{"formula": "orthorhombic PdFe₅Pt₂", "sg": "Imm2, #44", "case": "on the lattice of Mn2Fe5Pd", "xc": "DFT (PBEsol)", "remark": "doubtful", "electronic DOS in a window of about ±0.2 eV centered on the Fermi energy [states/eV per atom]": 1.401, "degree of spin polarisation around E_F [%]": 24.95, "maximum local spin moment [μB]": 1.643}
{"formula": "triclinic Cd₃Zn₃S₅Se", "sg": "P1, #1", "xc": "DFT (PBEsol)", "calculated E_gap [eV]": 1.36}
{"formula": "hexagonal ReSTe", "sg": "P6̄m2, #187", "xc": "r²SCAN+rVV10", "E_f [eV atom⁻¹]": -0.06}
{"formula": "orthorhombic Mn₃P₄", "sg": "Immm, #71", "xc": "DFT (PBEsol)", "atomic volume [Å^3/atom]": 12.4}
{"formula": "tetragonal TaCa₂O₄", "sg": "I4/mmm, #139", "xc": "HSE06 hybrid DFT", "electronic DOS in a window of about ±0.2 eV centered on the Fermi energy [states/eV per atom]": 0.323}
{"formula": "monoclinic LiSbO₂", "sg": "P2₁/m, #11", "xc": "PBE0", "calculated minimum vertical band gap [eV]": 5.031}
{"formula": "orthorhombic Cu₂LuMg", "sg": "Amm2, #38", "xc": "HSE06 hybrid DFT", "calculated E_gap [eV]": 0.00}
{"formula": "RbLi3In4H4", "sg": "Pm", "xc": "DFT (PBEsol)", "atomic volume [Å^3/atom]": 23.1}
{"formula": "monoclinic BeP₂", "sg": "P2₁/c, #14", "case": "-0.5% biaxial strain in the (010) plane", "xc": "CHGNet 0.3.0 (machine-learned potential)", "energy difference ΔE with respect to the unstrained lattice [meV per atom]": 0.294, "average in-plane normal stress (+ tensile, − compressive) [GPa]": -0.531}
{"formula": "tetragonal MnCs₂F₅", "sg": "P4/mmm, #123", "xc": "BEEF-vdW", "remark": "not the ground state", "total magnetic moment per atom [μB/atom]": 0.50}
{"formula": "rhombohedral Ti₃Y₅N₈", "sg": "R3̄m, #166", "xc": "PET-MAD-S 1.6 (machine-learned potential)", "remark": "without LO-TO splitting", "top zone-centre optical mode [cm-1]": 642}
{"formula": "hexagonal PdSrO₃", "sg": "P6₃/mmc, #194", "xc": "SevenNet-0 (machine-learned potential)", "atomic volume [Å^3/atom]": 13.8}
{"formula": "rhombohedral PdPt₂CoSc₄", "sg": "R3̄m, #166", "xc": "r2SCAN meta-GGA", "mass per unit volume [g/cc]": 8.901, "average nearest-neighbor distance [Å]": 2.755, "a-axis length [Å]": 4.595, "lattice constant c [Å]": 22.51, "average nearest-neighbor distance at the 8-coordinate Co site [Å]": 2.783}
{"formula": "cubic InFe₇N₂", "sg": "Fm3̄m, #225", "case": "+1.5% biaxial strain in the (001) plane", "xc": "r2SCAN meta-GGA", "remark": "doubtful", "total magnetic moment per atom [μB/atom]": 1.73}
{"formula": "trigonal Ga₂P₂SnO₈", "sg": "P3̄, #147", "xc": "BEEF-vdW", "calculated minimum vertical band gap [eV]": 3.981}
{"formula": "KYbSe2", "sg": "P63/mmc", "xc": "ωB97X", "atomic volume [Å^3/atom]": 28.5, "measured": "KYbSe2 (R-3m): volume = 27.68 Å³/atom (293 K, diffraction)"}
{"formula": "1T-HfSe2", "sg": "P-3m1", "case": "-1.5% uniaxial strain along [0001]", "xc": "HSE06+D3", "calculated E_gap [eV]": 1.14, "measured": "unstrained HfSe2 (P-3m1): band gap = 1.1 eV"}
{"formula": "trigonal Co₂VW₂Si₄", "sg": "P3m1, #156", "xc": "DFT (PBEsol)", "E_f [eV atom⁻¹]": -0.14}
{"formula": "rhombohedral ZnSrC₂O₆", "sg": "R3̄, #148", "xc": "HSE06 hybrid DFT", "E_f [eV atom⁻¹]": -1.94}
{"formula": "rhombohedral InCuSe₂", "sg": "R3̄m, #166", "xc": "PBEsol+SOC", "electronic DOS in a window of about ±0.2 eV centered on the Fermi energy [states/eV per atom]": 0.488, "mean Fermi velocity ⟨v_F⟩ [10⁵ m/s]": 4.577}
{"formula": "rhombohedral Al₃GaIn₃P₇", "sg": "R3m, #160", "case": "+1% biaxial strain in the (0001) plane", "xc": "r2SCAN meta-GGA", "atomic volume [Å^3/atom]": 22.9}
{"formula": "InAuAs2", "sg": "C2/m", "xc": "WC", "electronic DOS in a window of about ±0.2 eV centered on the Fermi energy [states/eV per atom]": 0.248, "mean Fermi velocity ⟨v_F⟩ [10⁵ m/s]": 8.835}
{"formula": "orthorhombic ZnNi₂Sc₂", "sg": "Immm, #71", "case": "at 2 GPa", "xc": "SOGGA", "atomic volume [Å^3/atom]": 15.0}
{"formula": "orthorhombic Ag₅Co₆Ir", "sg": "Cmmm, #65", "xc": "SevenNet-l3i5 (machine-learned potential)", "arithmetic mean of the Voigt and Reuss shear moduli [GPa]": 55.92, "aggregate Young's modulus Y (VRH) [GPa]": 149.2, "ν_VRH": 0.334, "polycrystalline longitudinal sound velocity [km/s]": 4.614, "v_t (polycrystal) [km/s]": 2.304, "θ_D from the mean sound velocity [K]": 317.4}
{"formula": "hexagonal Gd₂O₃", "sg": "P6₃/mmc, #194", "xc": "LDA+U", "total magnetic moment per atom [μB/atom]": 2.80}
{"formula": "Hg4CdS3Se2", "sg": "R3m", "xc": "r2SCAN meta-GGA", "electronic DOS in a window of about ±0.2 eV centered on the Fermi energy [states/eV per atom]": 0.374}
{"formula": "tetragonal CrBaLi₂O₄", "sg": "I4̄2m, #121", "xc": "OFR2", "atomic volume [Å^3/atom]": 12.8}
{"formula": "KGdTe2", "sg": "R-3m", "case": "+1.5% uniaxial strain along [1-100]", "xc": "ωB97X", "total magnetic moment per atom [μB/atom]": 1.75}
{"formula": "MnCo2Sn", "sg": "Fm-3m", "case": "+1.5% biaxial strain in the (111) plane, other dimensions held", "xc": "HSE06 hybrid DFT", "calculated E_gap [eV]": 0.00}
{"formula": "C30H10F6N2O4S2", "sg": "P21/c", "case": "at 4 GPa", "xc": "rev-vdW-DF2", "calculated minimum vertical band gap [eV]": 0.567}
{"formula": "trigonal Pt₃VSe₄Te₄", "sg": "P3m1, #156", "case": "spins alternating (0001) planes", "xc": "HSE06+D3(BJ)", "calculated E_gap [eV]": 0.00}
{"formula": "hexagonal Hf₃C₂Sb", "sg": "P6₃/mmc, #194", "case": "-1.5% biaxial strain in the (0001) plane", "xc": "SevenNet-l3i5 (machine-learned potential)", "atomic volume [Å^3/atom]": 15.7}